Simulation summary

ordered WS₁.₇₅Se₀.₂₅ (Pm, No. 6); PBE+D3(BJ); V/N: 17.7 Å³ per atom
SbGaS2Te (Imm2), at 1 GPa; PBE0; calculated band gap: 0.98 eV
MoTaN₂ (P3̄m1, No. 164), (101̄0)-plane biaxial strain: +1.6%; BLYP; DOS within ~0.2 eV of E_F: 0.448 states/eV per atom; mean Fermi velocity ⟨v_F⟩: 5.437 10⁵ m/s; E_strained − E_unstrained: 10.51 meV atom⁻¹; mean biaxial stress (tension positive): 9.518 GPa
TiSiC₂ (P3m1, No. 156); r2SCAN meta-GGA; Hill-averaged shear modulus G_H: 86.59 GPa; VRH-averaged elastic modulus E: 225.9 GPa; elastic stiffness constant C11: 353.6 GPa; elastic stiffness constant C12: 111.3 GPa; elastic stiffness constant C13: 105.2 GPa
BePbSSe (P6₃mc, No. 186); r2SCAN meta-GGA; calculated smallest valence-to-conduction band gap at the same k-point: 1.916 eV
CuZn₄Ca (Cmmm, No. 65), +1.5% (001) biaxial strain, out-of-plane dimension fixed; DFT (PBEsol); average nearest-neighbor distance: 2.633 Å; shortest Ca nearest-neighbour distance: 3.035 Å; d_max from Ca to its first coordination shell: 3.380 Å
Na3AsP2H18 (P-3m1), +1.5% biaxial strain in the (10-10) plane; DFT (PBE); V/N: 9.4 Å³ per atom
ordered Sc₀.₅Al₀.₅N (R3̄m, No. 166), (0001)-plane biaxial strain: +1%; DFT-LDA; reciprocal of the direction-averaged inverse hole effective mass: 0.445 m_e; E_strained − E_unstrained: 3.301 meV atom⁻¹; mean biaxial stress (tension positive): 5.694 GPa
ZrTi₂S₆ (P3̄m1, No. 164); PBE+D3(BJ); elastic stiffness constant C44: 16.80 GPa; Poisson's ratio (Hill): 0.198
ordered Hg₀.₂₅Zn₀.₇₅S (P3m1, No. 156); GW (G0W0 from PBEsol); calculated band gap: 1.40 eV
PtZrSi (Pnma, No. 62), (001)-plane biaxial strain: -3%; MACE-MPA-0 (machine-learned potential); V/N: 16.0 Å³ per atom [experimental value: unstrained PtZrSi (Pnma): volume 16.17 Å³/atom (295 K, diffraction)]
ordered Sn₀.₁Si₀.₄Ge₀.₅ (Cm, No. 8), uniaxially strained by +4.5% along [001]; DFT (PBE); d_max from Si to its first coordination shell: 2.519 Å; mean transverse normal strain: -0.587 %